monoclinic TlHSe in Pm (on the lattice of CsHSe) was studied in PBE0, where its calculated VBM–CBM gap equals 2.2 eV.

orthorhombic Sn2Si2CGe3 in Pmm2 was studied in HISS, where its calculated VBM–CBM gap equals 0.0 eV.

Within GW (G0W0 from HSE06), monoclinic ZnHgSe2 in Cm (at 2 GPa) is found to have a calculated VBM–CBM gap of 1.2 eV.

tetragonal HgMgBe2Se4 in I-4 was studied in SOGGA11-X, where its calculated VBM–CBM gap equals 4.4 eV.

Within r²SCAN+D4, orthorhombic Ga2MgO4 in Cmcm is found to have a calculated VBM–CBM gap of 3.7 eV.

orthorhombic VWTa2C4 in Pmm2 was studied in LDA, where its calculated VBM–CBM gap equals 0.0 eV.

Within BEEF-vdW, scheelite-type VScO4 is found to have a calculated VBM–CBM gap of 2.3 eV. In the lab, VScO4 (I41/amd) shows an optical gap of 3.49 eV (77 K, lowest band of the luminescence excitation spectrum).

Within LDA, Pt2Si3Ge in Pm is found to have a calculated VBM–CBM gap of 0.0 eV.